Computed values

Compound; Symmetry; Case; lab value; Method; Remark; Calculated energy band gap [eV]
Cd5Se3Te2; R3m, no. 160; -; CdSe0.6Te0.4 (hexagonal, P63mc): band gap 1.55 eV (film, optical absorption); SOGGA; doubtful: the gap is so narrow that the bands may be crossed or inverted; 0.07
Zn2TlCsSb2 (11-20) surface; P-3m1, no. 164; 4.5 Å film; -; HISS; -; 1.54